Computed values

Compound & Space group & Method & V/N [Å³ per atom] & expt. \\
\hline
ordered InP0.5Sb0.5 & R3m & DFT (LDA) & 29.2 & - \\
zinc-blende cuprous iodide & - & LAK & 29.2 & volume = 27.74 Å³/atom (diffraction) \\